Computed values

GGA-PBE predicts that P$_{\mathrm{i}}^{0}$ in indium triphosphide (InP$_3$) (R$\bar{3}$m) (32-atom cell, In-rich) has a ΔE$_f$ of 2.15 eV. r²SCAN+D3(BJ) predicts that SrBiS2F (P4/nmm) has an enthalpy of formation of -2.07 eV per atom. PW91 predicts that the (0001) surface of RuIr2 (P-3m1) (20.1 Å film) (remark: doubtful: it includes the strain energy of another functional's geometry) has a specific surface energy of 1.99 J/m2. LDA gives a sheet of 3R-MoS2 (R3m) (3 layers) an energy of cleavage of 0.38 J/m2. optB88-vdW gives an isolated sheet of GaInS$_2$ (P6$_3$mc) (1 layer) (remark: doubtful) a VBM depth below vacuum of 6.44 eV. LDA predicts that the (110) surface of InSc$_3$YN$_5$ (I4mm) (4.6 Å film) has a VBM depth below vacuum of 3.58 eV. HSE gives SnPb3SeS3 (Pm-3m) (remark: doubtful: it includes the strain energy of another functional's geometry) a mixing energy relative to Pb$_4$SeS$_3$ and Sn$_4$SeS$_3$ in the Pm$\bar{3}$m structure of 10.90 meV/atom. MACE-MPA-0+D3(BJ) (machine-learned potential) predicts that the (110) surface of zincblende magnesium selenide (12.6 Å film) has a specific surface energy of 0.65 J/m2. GGA-PBEsol predicts that Zn$_6$Cd$_2$S$_6$TeSe (Pm) has a calculated band gap of 0.55 eV. LDA predicts that the (001) surface of ZnMnTe$_2$ (Pnnm) (4.2 Å film) has a spin polarisation of the electronic states near the Fermi level of 7.93 % and a maximum spin magnetic moment on a single atom of 3.828 μB. GGA-PBEsol gives Ru$_{\mathrm{Mo}}$ (site 2 of 2) in Mo$_3$WN$_4$ (P$\bar{3}$m1) (1 in 12) a unit cell dimension a of 2.831 Å, a c lattice constant of 11.37 Å, an average distance from the dopant site to its 6 nearest neighbors of 2.218 Å and a volumetric strain based on volume per atom of -0.081 %. Experimentally, Mg0.25Zn0.75O (alloy, wurtzite, P63mc) has a band gap of 3.8 eV (film, 300 K, optical absorption). GGA-PBEsol predicts that Li substituting for Mg in MgZn3O4 (P3m1) (1 in 4) has a calculated largest energy gap near the Fermi level of 1.345 eV and a calculated highest occupied to lowest unoccupied eigenvalue gap of 0.000 eV.